## tungsten trioxide (WO₃) (I222)
r2SCAN+rVV10 results
cell volume per atom: 12.9 A^3/atom
lab value: WO3 (P21/c): volume = 13.22 Å³/atom (diffraction)

## Na₃Mn₂Sb₃O₁₂ (R3)
r2SCAN+U results
cell volume per atom: 12.3 A^3/atom